Computed values

formula, symmetry, case, method, remark, magnetic moment [μB per atom], measured
MoVSe4, P-6m2, on the lattice of MoVS4, SCAN, -, 0.16, -
tetragonal TaFePtPd, "I-4m2, #119", -, HSE06, -, 0.54, -
rhombohedral NaLi2MoF6, "R-3, #148", -3% axial strain in the [0001] direction, mBJ, -, 0.30, -
trigonal HfVBr6, "P-31m, #162", -, revTPSS, -, 0.00, -
cubic manganese aluminum (MnAl), "Pm-3m, #221", "(111) in-plane biaxial strain of +2%, no out-of-plane cell relaxation", PBEsol, -, 0.94, -
L12 MnPt3, Pm-3m, -, PBEsol, -, 1.05, saturation moment per atom = 1.01 μB
orthorhombic Pt2Rh3Au4, "Fmm2, #42", -, PBEsol, -, 0.22, -
stannite-type copper manganese tin sulfide, -, +1.5% equibiaxial strain in (110), r2SCAN+rVV10, -, 0.62, "unstrained Cu2MnSnS4 (I-42m): saturation moment per atom = 0.5875 μB (in a saturating field, 1.4 K, vibrating-sample magnetometry)"
hexagonal vanadium(IV) oxide (VO2), "P63/mmc, #194", -, r2SCAN+D3(BJ), -, 0.28, -
Ti2Co3Al, Cmmm, -, r2SCAN, -, 0.33, -
orthorhombic MgPt2Ni, "Cmmm, #65", -, LDA, -, 0.00, -
cubic nickel orthogermanate (Ni2GeO4), "Fd-3m, #227", at a pressure of 16 GPa, optB88-vdW+U, -, 0.57, -
rhombohedral manganous oxide (MnO), "R3m, #160", keeping the CoO lattice, PBEsol+SOC, -, 0.00, -
FeIr3, P4/mmm, +1.2% biaxial strain in the (110) plane, r2SCAN, -, 0.00, -
rhombohedral Ba2OsBiO6, "R-3, #148", at a pressure of 3 GPa, AM05, not the ground state, 0.30, -
D019 WCo3, -, -2% axial strain in the [0001] direction, r2SCAN+rVV10, -, 0.31, -